We ran r²SCAN on Mn6FeRu in R-3m and found that its largest atomic moment is 3.55 μB, its magnetisation is 1.00 T and its size of the spin polarisation at Fermi level is 4 %.

We ran HSE06 on Bi2CdSe4 in Fd-3m and found that its calculated least direct gap is 1.81 eV.

When Li4Co7O14 in C2/m is calculated with r²SCAN+U, the formation energy is -1.41 eV/atom.

We ran LAK on MgBe2P2 in P-3m1 and found that its formation energy is -0.52 eV/atom.

When beta-tellurium monoiodide in C2/m is calculated with r²SCAN+rVV10, the formation energy is -0.09 eV/atom. When TeI (α, P-1) is measured, the formation enthalpy is -7.91 kJ/mol (298.15 K, e.m.f.).

When AgNi2F6 in P2_1/c is calculated with r²SCAN+U, the density is 5.13 g/cm³ and the energy above competing phases is 42 meV/atom.

When RbCoO2 in P21 is calculated with r²SCAN+U, the largest atomic moment is 2.69 μB, the magnetisation is 0.00 T and the lead of parallel spins over the best other order is -188 meV per magnetic atom.

When Cu2GeO5 in P-1 is calculated with r²SCAN+rVV10, the formation energy is -1.01 eV/atom.

We ran an optimally tuned hybrid (PBE-based, with a spin-orbit correction) on PaOCl3 in C2/m and found that its calculated excess of the least direct gap over the band gap, by the optimally tuned hybrid is 0.04 eV.

We ran PBE on Ba2NiF6 in P-3m1 and found that its largest atomic moment is 1.64 μB, its magnetisation is 0.00 T and its lead of parallel spins over the best other order is -1 meV per magnetic atom. Measurements on Ba2NiF6 (tetragonal, I4/mmm) find an ordered moment of 1.9 μB (for Ni, 4.2 K).

We ran r²SCAN on Tl4Pb3P4S15 in P1 and found that its formation energy is -0.49 eV/atom.

We ran PBE on NaBaBO3 in C2/m and found that its formation energy is -2.52 eV/atom.

When CsGeIO6 in P312 is calculated with PBE, the volume is 17.5 Å³/atom.

We ran r²SCAN+rVV10 on NaCrF3 in C2/c and found that its largest atomic moment is 3.08 μB, its magnetisation is 0.00 T and its lead of parallel spins over the best other order is -2 meV per magnetic atom.

When Tl4BaSBr4 in I4/mmm is calculated with HSE06, the calculated band gap is 2.82 eV.

When CAS2 in P-3c1 is calculated with r²SCAN, the volume is 12.8 Å³/atom. When CaAl2Si2O8 (P-1) is measured, the volume is 12.86 Å³/atom (diffraction).

When TbCo4B4 in P42/nmc is calculated with PBE, the density is 8.29 g/cm³, the energy above competing phases is 19 meV/atom and the states at Fermi level is 0.68 per eV per atom.

When Zr2Nb7Cu in R-3m is calculated with r²SCAN, the density is 8.13 g/cm³, the energy above competing phases is 88 meV/atom, the cohesive energy is 5.98 eV/atom and the states at Fermi level is 1.31 per eV per atom.

When Na3Mo2Br9 in P-62m is calculated with r²SCAN+rVV10, the volume is 27.8 Å³/atom.

When La2ZnSiO6 in R-3 is calculated with PBE0, the magnetic moment is 0.00 μB/atom.

We ran PBE0 on rhombohedral cesium lead trifluoride and found that its calculated band gap is 5.47 eV.

We ran PBE on SrIn2AsP in P-3m1 and found that its volume is 28.1 Å³/atom.

When TbNi2Al5 in Immm is calculated with r²SCAN, the formation energy is -0.61 eV/atom.

We ran r²SCAN on FeCrS3 in C2/m and found that its largest atomic moment is 3.35 μB and its magnetisation is 0.00 T.